Simulation summary

Calculations on CuAlTe2 (P3m1) (-1% biaxial strain in the (0001) plane) with PET-MAD-S 1.6+D3(BJ) (machine-learned potential) (remark: without LO-TO splitting) yield a highest-frequency Γ mode without LO–TO splitting of 385 1/cm.

Calculations on wurtzite GaN (P63mc) with r²SCAN+D3(BJ) (remark: without LO-TO splitting) yield a highest-frequency Γ mode without LO–TO splitting of 705 1/cm. Experimentally, it has a highest zone-centre phonon of 692 cm⁻¹ (300 K, inelastic x-ray scattering).

Calculations on Mo3Si (Fm-3m) with DFT (PBE) (remark: without LO-TO splitting) yield a highest-frequency Γ mode without LO–TO splitting of 287 1/cm.

With DFT (PBEsol), we obtain for indium scandium aluminum nitride (InSc$_2$AlN$_4$) (P$\bar{4}$m2, no. 115) ((001) biaxial strain, ε = -0.75%) (remark: without LO-TO splitting) a highest-frequency Γ mode without LO–TO splitting of 679 1/cm.

With r2SCAN meta-GGA, we obtain for hcp zinc metal (+2% [0001] uniaxial strain, lateral dimensions fixed) (remark: without LO-TO splitting) a highest-frequency Γ mode without LO–TO splitting of 134 1/cm. Experimentally, unstrained Zn (hcp, P63/mmc) has a highest zone-centre phonon of 4.57 THz, or 152 cm⁻¹ (80 K, Γ3+ mode).

Calculations on anti-CdI2-type Ti2O (P-3m1) (-4.5% biaxial strain in the (0001) plane) with PET-OMAD-S (machine-learned potential) (remark: without LO-TO splitting) yield a highest-frequency Γ mode without LO–TO splitting of 546 1/cm.

Calculations on ordered Ta$_{0.5}$Nb$_{0.5}$P (P$\bar{6}$m2, no. 187) with r2SCAN meta-GGA (remark: without LO-TO splitting) yield a highest-frequency Γ mode without LO–TO splitting of 387 1/cm.

Calculations on In$_5$B$_2$N$_7$ (R3m, no. 160) with PET-OMat-S (machine-learned potential) (remark: without LO-TO splitting) yield a highest-frequency Γ mode without LO–TO splitting of 1169 1/cm.

Calculations on NaBiHf2O6 (P4/mmm) with SevenNet-0+D3(BJ) (machine-learned potential) (remark: without LO-TO splitting) yield a highest-frequency Γ mode without LO–TO splitting of 767 1/cm.

Calculations on indium(II) telluride (InTe) (P$\bar{6}$m2, no. 187) ((0001) biaxial strain, ε = +1.5%) with PET-OMat-S+D3(BJ) (machine-learned potential) (remark: without LO-TO splitting) yield a highest-frequency Γ mode without LO–TO splitting of 197 1/cm.

Calculations on AlBNSb (P-6m2) with r²SCAN+D3(BJ) (remark: without LO-TO splitting) yield a highest-frequency Γ mode without LO–TO splitting of 948 1/cm.

With WC, we obtain for strontium palladium oxide (Sr$_2$PdO$_3$) (Immm, no. 71) (remark: without LO-TO splitting) a highest-frequency Γ mode without LO–TO splitting of 658 1/cm.

Calculations on ZrHf3O8 (P2/m) with DFT (PBE) (remark: without LO-TO splitting) yield a highest-frequency Γ mode without LO–TO splitting of 762 1/cm.

Calculations on AlPt3 (Pm-3m) with DFT-LDA (remark: without LO-TO splitting) yield a highest-frequency Γ mode without LO–TO splitting of 225 1/cm.

With MACE-MPA-0 (machine-learned potential), we obtain for yttrium scandium nitride (YSc$_2$N$_3$) (Immm, no. 71) (remark: without LO-TO splitting) a highest-frequency Γ mode without LO–TO splitting of 541 1/cm.

With PET-OMat-S (machine-learned potential), we obtain for HfTaCSi (R3m, no. 160) (remark: without LO-TO splitting) a highest-frequency Γ mode without LO–TO splitting of 627 1/cm.